{"formula": "Ni9Sn2Sb", "sg": "I4/mmm", "case": "-3% uniaxial strain along [100]", "xc": "LDA", "remark": "doubtful: the average over energy may be far from the value at the Fermi level itself, and can even change the other way", "average DOS within approximately ±0.4 eV of the Fermi level [states/eV per atom]": 0.894}
{"formula": "sinoite (Si₂N₂O)", "experimental value": "formation enthalpy -925 kJ/mol (sinoite, 298.15 K)", "xc": "PBE", "remark": "doubtful: it includes the strain energy of another functional's geometry", "formation enthalpy [eV per atom]": -1.6}
{"formula": "Li3AgH4", "sg": "R-3m", "xc": "SevenNet-l3i5+D3(BJ) (machine-learned potential)", "remark": "without LO-TO splitting", "maximum zone-center phonon frequency (no LO-TO splitting) [cm-1]": 1188}
{"formula": "TiNbCSn", "sg": "P3m1", "case": "under 0.5 GPa pressure", "xc": "optB86b-vdW", "remark": "doubtful", "average DOS within approximately ±0.2 eV of the Fermi level [states/eV per atom]": 0.718}
{"formula": "zinc-blende SiGe", "case": "(001) in-plane biaxial strain of -0.8%", "experimental value": "Si0.5Ge0.5 (alloy, amorphous): optical gap 1.43 eV (film, hydrogenated a-Si,Ge:H, about 50 at.% Ge, magnetron sputtered, Tauc plot)", "xc": "GW (G0W0@PBE)", "calculated Eg [eV]": 0.9}
{"formula": "WHfS₂Te₂", "sg": "P6̄m2", "case": "(0001) in-plane biaxial strain of +1%", "xc": "rev-vdW-DF2", "average DOS within approximately ±0.2 eV of the Fermi level [states/eV per atom]": 0.465}
{"formula": "SnSi4Ge5", "sg": "Cm", "case": "-2% uniaxial strain along [001]", "xc": "r²SCAN", "longest center-to-vertex distance in the Si coordination polyhedron [Å]": 2.421, "average Poisson strain [%]": 0.329}
{"formula": "Ni₂GeSi", "sg": "Pmn2₁", "case": "(001) in-plane biaxial strain of -1.5%", "xc": "PET-MAD-S 1.6 (machine-learned potential)", "average volume per atom [Å^3/atom]": 12}
{"formula": "CaCdZn₆S₈", "sg": "P4̄2m", "xc": "PBE0@PBE", "calculated Eg [eV]": 3.7}
{"formula": "Sc₂PCl₃", "sg": "P4/mmm", "xc": "MACE-MPA-0 (machine-learned potential)", "bulk modulus B0 [GPa]": 55}
{"formula": "In2GaAlS6", "sg": "Cm", "xc": "HSE06@PBE", "calculated minimum direct band gap [eV]": 2.114}
{"formula": "Cr₂F₅", "sg": "C2/c", "experimental value": "volume 12.85 Å³/atom (diffraction)", "xc": "LDA", "average volume per atom [Å^3/atom]": 12}
{"formula": "Y2ScGaN4", "sg": "P2/m", "xc": "PET-MAD-S 1.6 (machine-learned potential)", "average volume per atom [Å^3/atom]": 13}
{"formula": "Hf₂Zr₂TiO₁₀", "sg": "R3̄m", "xc": "PBEsol", "lattice parameter a [Å]": 3.551, "c lattice constant [Å]": 42.99, "mass per unit volume [g/cc]": 7.930, "mean nearest-neighbour (NN) spacing [Å]": 2.135}
{"formula": "CuGaOSe", "sg": "R3m", "case": "under 1.5 GPa pressure", "xc": "r²SCAN", "calculated Eg [eV]": 0.0}
{"formula": "TiN", "case": "(001) in-plane biaxial strain of +0.75%", "experimental value": "unstrained TiN (Fm-3m): volume 9.51 Å³/atom (diffraction)", "xc": "LDA", "average volume per atom [Å^3/atom]": 9}
{"formula": "Ge3TiO8", "sg": "C2/m", "xc": "PBEsol", "avg. NN distance at the Ti site (6 neighbors) [Å]": 1.946}
{"formula": "NaCrSe₂", "sg": "C2/m", "case": "under 2 GPa pressure", "xc": "PBE", "remark": "not the ground state", "longest center-to-vertex distance in the Na coordination polyhedron [Å]": 2.939, "relative volume variation [%]": -3.818}
{"formula": "Ba₂LaCu₃O₇", "sg": "Pmmm", "case": "(001) in-plane biaxial strain of +2%", "xc": "r²SCAN", "remark": "doubtful", "strain-induced change in total energy [meV atom⁻¹]": 8.424}
{"formula": "IrNiGe2", "sg": "Pmn21", "case": "+1% biaxial strain in the (001) plane, other dimensions held", "xc": "PBE", "strain-induced change in total energy [meV atom⁻¹]": 3.245, "mean in-plane stress (negative in compression) [GPa]": 3.446}
{"formula": "Pb₂ZrHfO₆", "sg": "Pm", "xc": "PBEsol", "formation enthalpy [eV per atom]": -2.6}
{"formula": "Ga₂AlB₃N₆", "sg": "R3", "xc": "rev-vdW-DF2", "lattice parameter a [Å]": 4.924, "c lattice constant [Å]": 19.57, "mass per unit volume [g/cc]": 3.430, "mean nearest-neighbour (NN) spacing [Å]": 1.563, "distance from gallium to the closest atom in its first coordination shell [Å]": 1.781, "longest center-to-vertex distance in the Ga coordination polyhedron [Å]": 1.781}
{"formula": "GeSi₇", "sg": "P4̄3m", "case": "(001) in-plane biaxial strain of -0.75%", "xc": "Tersoff (force field)", "lowest zone-centre optic mode frequency (negative when imaginary) [cm-1]": 200.9}
{"formula": "Sn₂W₂Se₅Te₃", "sg": "P3m1", "xc": "LDA+SOC", "average DOS within approximately ±0.4 eV of the Fermi level [states/eV per atom]": 0.338}